Simulation summary

compound, symmetry, system, measured, theory, remark, result
AsCaMg₂N, P4/mmm, -, -, PBEsol, -, bulk elastic modulus 80 GPa
AlAs₃Ga₃P, R3m, biaxially strained by +2.4% in the (11-20) plane, -, r2SCAN, without LO-TO splitting, highest optical phonon frequency at Γ 366 cm⁻¹
O₃S₃Ti₄, C2, -, -, PBEsol+DMFT, -, maximum PM-phase persistent d-shell moment 0.301 μ_B; largest instantaneous d-electron local moment 1.448 μ_B; quasiparticle mass renormalisation 1.420
Mg5STe4, R3m, -, -, MACE-MPA-0 (machine-learned potential), -, lowest zone-centre optic mode frequency (negative when imaginary) 25.68 cm⁻¹
CdLiNaO₄Ti, I-4, biaxially strained by +1.5% in the (001) plane, -, PBEsol, without LO-TO splitting, highest optical phonon frequency at Γ 720 cm⁻¹
Ba2CuAu, P63/mmc, -, -, r2SCAN+SOC, -, cell volume per atom 38.2 A^3/atom
BaCN2, C2/m, -, -, evGW@r2SCAN, -, theoretical VBM–CBM gap 4.95 eV
GaKSe₂, C2/c, biaxially strained by +2.4% in the (001) plane, -, HSE06, -, theoretical lowest direct bandgap 3.442 eV
AlSb, -, "(110) in-plane biaxial strain of +1.5%, no out-of-plane cell relaxation", "unstrained AlSb (zincblende, F-43m): static permittivity 11.21 (300 K)", r2SCAN, -, static dielectric constant 11.9
AlMo₅, Cmmm, using the Ta₅Al cell parameters, -, HSE06, -, density of states N(E) averaged over approximately EF ± 0.2 eV 0.760 states/eV per atom
LiMgPdSn, F-43m, -, volume 16.54 Å³/atom (diffraction), PET-OMAD-S (machine-learned potential), -, cell volume per atom 16.6 A^3/atom
CaF₆Ge, R-3m, -, -, PBEsol+D3, -, hole effective mass (harmonic mean over directions) 2.598 m_0; energy per atom referenced to the R-3 structure 33.55 meV/atom